First-principles data

PBEsol+D3(BJ) run on Hg₆SSe₂Te₃ (space group P3m1, No. 156), neutral V_{Se} (site 2 of 2), 36-atom cell, from the pure elements (remark: doubtful: it includes the strain energy of another functional's geometry) finished: formation energy = 2.55 eV
r2SCAN run on Bi₂STe₂ (space group R3̄m, No. 166), sheet, 2 layers finished: calculated band gap Eg = 0.80 eV; vs measured: bulk Bi2STe2 (R-3m): band gap 0.22 eV (polycrystal, from the Seebeck coefficient against temperature)
r2SCAN run on Pd3Li (space group Pm-3m), (111) surface, 6.7 Å film finished: work function Φ = 4.58 eV
r2SCAN run on NiAs-type CrTe (112̄0), 6.1 Å film finished: DOS near EF (about ±0.4 eV) = 0.342 states/eV per atom, spin polarization near EF = 91.46 %, largest on-site spin moment = 3.971 Bohr magnetons
PBEsol run on CdHgSe₃Zn (112̄0) (space group P3m1, No. 156), 4.3 Å film (remark: doubtful: it includes the strain energy of another functional's geometry) finished: surface energy γ = 0.30 J/m^2
LDA run on In2AlN2P (space group Cm) finished: calculated band gap Eg = 0.00 eV
vdW-DF-cx run on AsBrSb₄Te₄ (space group Cm, No. 8), sheet, 1 layer finished: calculated band gap Eg = 0.77 eV
PBEsol run on Ge₃S₆Se₂Sn (space group P1, No. 1) finished: total (electronic + ionic) dielectric constant = 10.0
LDA run on AsFeS (001) (space group P2₁/c, No. 14), 7.8 Å film (remark: doubtful) finished: calculated band gap Eg = 0.00 eV; vs measured: bulk AsFeS (P21/c): band gap 0.78 eV
LDA run on AlInN₂ (100) (space group Pmn2₁, No. 31), 6.6 Å film finished: VBM depth below vacuum = 5.86 eV
PBEsol run on Co₃Ni₃Sb₂ (space group P4mm, No. 99), Cu_{Ni} (next to 4 Co, 4 Ni and 4 Sb), 8.33% Cu finished: unit cell dimension a = 3.677 angstrom, lattice constant c = 7.290 angstrom, ⟨dNN⟩ (dopant site, 12-fold coordination) = 2.604 angstrom, change in average atomic volume = 0.410 %
r2SCAN run on beta-NOTa (001) (space group P2₁/c, No. 14), 5.2 Å film finished: VBM depth below vacuum = 6.69 eV
r2SCAN run on Cd3SSe2 (space group Imm2) finished: volume per atom = 27.7 Å3/atom
PBE run on B2 LaMg (space group Pm3̄m, No. 221) finished: calculated band gap Eg = 0.00 eV; vs measured: band gap 0 eV (a metal, no gap)
LDA run on Ge₆SiSn (space group P3m1, No. 156) finished: unit cell dimension a = 4.024 angstrom, lattice constant c = 13.24 angstrom
HSE06 run on Ga2BAs3 (space group P3m1), (11-20) surface, 7.7 Å film finished: VBM depth below vacuum = 5.40 eV
PBEsol run on CdSb₂Sn (space group R3m, No. 160), Se_{Sb} (next to 1 Cd and 3 Sn), 1 in 14 finished: energy of substitution = -0.15 eV
HSE06 run on CdO (space group F-43m), (110) surface, 3.5 Å film finished: VBM depth below vacuum = 6.52 eV
PBE run on Nb6AlSb (space group Pm-3) (remark: doubtful) finished: DOS near EF (about ±0.4 eV) = 1.038 states/eV per atom
PET-OMAD-S (machine-learned potential) run on C₄HfMoZr₂ (space group Cm, No. 8) finished: volume per atom = 11.8 Å3/atom
PBE+D3(BJ) run on As2Se3 (space group C2/m), neutral Se-on-As antisite (3-fold site), 30-atom cell finished: average outward relaxation of the first-neighbor shell around the defect = 0.170 angstrom, largest displacement of a host atom = 0.264 angstrom
rSCAN run on AlB₂Fe₂ MAB phase, neutral V_{Al}, 25-atom cell finished: DOS near EF (about ±0.4 eV) = 0.405 states/eV per atom, spin polarization near EF = -5.33 %, net spin magnetization integrated over the cell = 13.89 Bohr magnetons, largest on-site spin moment = 1.555 Bohr magnetons
PBEsol run on Na4MoWO8 (space group F-43m) finished: total (electronic + ionic) dielectric constant = 6.3
PBEsol run on Al₃GaIn₈P₁₂ (space group P1, No. 1) finished: directionally averaged hole effective mass (harmonic mean) = 0.194 mₑ, mixing energy relative to In₂GaP₃ and In₂AlP₃ in the Cm structure = 0.183 meV/atom